## VMoNi8 (space group P4/m)
AM05 results
DOS within ~0.2 eV of E_F: 1.185 states/eV per atom

## Co2Pt (space group Cmcm), spins up-down-up-down
r²SCAN results
net magnetic moment μ: 0.0 μB/atom

## La2Ni2O7 (space group Fd-3m)
BEEF-vdW results
G_VRH: 66.11 GPa
modulus of elasticity (Hill average): 172.6 GPa
single-crystal elastic constant C11: 217.3 GPa
single-crystal elastic constant C12: 113.3 GPa
single-crystal elastic constant C44: 77.62 GPa

## Ge6SiC (space group P3m1)
rSCAN results
remark: doubtful: it includes the strain energy of another functional's geometry
heat of formation: 0.3 eV per atom

## SnPt2Se6 (space group C2/m)
HSE06 results
calculated band gap: 1.0 eV

## Zr2SnTiTe8 (space group C2/m)
rev-vdW-DF2 results
DOS within ~0.4 eV of E_F: 0.488 states/eV per atom

## Gd2Zn2In (space group P4/mbm)
PBEsol results
lowest zone-center optical phonon frequency (negative if imaginary): 58.90 cm-1

## magnesium orthogermanate (Mg2GeO4) (space group I-42d), +3% biaxial strain in the (001) plane
rigid-ion Morse (force field) results
average volume per atom: 13 Å^3/atom
experiment: unstrained Mg2GeO4 (Fd-3m): volume 10.01 Å³/atom (diffraction)

## Ni5PdIn2 (space group I4/mmm)
WC results
DOS within ~0.2 eV of E_F: 1.006 states/eV per atom
spin polarisation near the Fermi level: -47.17 %
largest atomic spin magnetic moment: 0.300 μB

## InMoN2 (space group R-3m)
r²SCAN results
theoretical density: 7.511 g/cm^3
mean nearest-neighbour distance: 2.264 Å
a: 2.992 Å
lattice parameter c: 20.43 Å
average distance from the In site to its 6 nearest neighbors: 2.849 Å

## Hg2Zn3Te5 (space group I-4m2)
LDA (VWN) results
calculated band gap: 0.0 eV

## Ca3SiO (space group Pnma), -0.5% biaxial strain in the (010) plane
HSE06 results
longest O bond length in the first coordination shell: 2.372 Å
perpendicular strain ε_⊥ along the (010) normal: 0.230 %

## LaAg2Pb2 (space group I4/mmm)
r²SCAN results
DOS within ~0.2 eV of E_F: 0.262 states/eV per atom

## KAuH3 (space group I4/mmm)
MS1 results
harmonic mean of the directional hole effective masses: 0.323 m0

## Sc3Ir2Zn (space group P4/mmm)
PET-OMat-S (machine-learned potential) results
K_0: 122 GPa

## NaAu2PO4 (space group I-42m)
LDA results
DOS within ~0.2 eV of E_F: 0.133 states/eV per atom

## Sr2ScAgO6 (space group Fm-3m)
GW (G0W0 from r2SCAN) results
calculated E_g^dir: 2.032 eV

## Mo2Re2S3Te5 (space group P3m1)
rVV10 results
a: 3.467 Å
lattice parameter c: 26.76 Å
theoretical density: 7.741 g/cm^3
mean nearest-neighbour distance: 2.626 Å

## Sc8Cd3Ag (space group C2/m)
PBEsol results
DOS within ~0.4 eV of E_F: 1.390 states/eV per atom

## LuSe2 (space group C2/m)
r²SCAN results
average volume per atom: 27 Å^3/atom

## Ba4CuAgSc2O8 (space group I4/mmm)
PBEsol+DMFT results
max. long-lived d moment (PM state): 0.000 μB
largest instantaneous d-shell moment m_inst: 0.350 μB
quasiparticle mass renormalization: 1.000

## magnesium scandium sulfide thiospinel, +1.5% uniaxial strain along [001]
PBEsol results
static k value: 16

## TaNbPt3 (space group P4mm)
PET-OMat-S (machine-learned potential) results
average volume per atom: 17 Å^3/atom

## Ge2S3Te, 2D slab, -0.8% biaxial strain in its plane
SCAN+rVV10 results
remark: doubtful
work function φ: 5.3 eV

## CsLi2I3 (space group P-4m2)
PBEsol results
calculated E_g^dir: 4.021 eV

## Cd8SSe2Te5 (space group Pmm2)
PBEsol results
calculated band gap: 0.3 eV

## YAgCuSn (space group F-43m)
WC results
average volume per atom: 19 Å^3/atom

## C2H5N7O4 (space group P2_1/c), at 0.5 GPa
DD-PBE0 results
calculated band gap: 4.6 eV

## V2MnPd9 (space group P4/mmm)
PBEsol results
average volume per atom: 14 Å^3/atom

## B2 CoGa
r2SCAN+rVV10 results
DOS within ~0.2 eV of E_F: 0.611 states/eV per atom
⟨v_F⟩: 2.666 10⁵ m/s

## IrRh6In (space group P4/mmm), +1.5% uniaxial strain along [001]
r²SCAN results
a: 3.840 Å
lattice parameter c: 7.921 Å
theoretical density: 13.14 g/cm^3
mean nearest-neighbour distance: 2.689 Å
minimum first-shell coordination distance d_min of Ir: 2.681 Å
longest Ir bond length in the first coordination shell: 2.715 Å

## lead sulfide (PbS) (space group Pm-3m), at 1.5 GPa
r²SCAN results
a: 3.608 Å
theoretical density: 8.461 g/cm^3
mean nearest-neighbour distance: 3.124 Å
minimum first-shell coordination distance d_min of S: 3.124 Å
longest S bond length in the first coordination shell: 3.124 Å
relative volume change: -2.365 %
experiment: PbS (galena, Fm-3m) at ambient pressure: density 7.597 g/cm³ (at STP)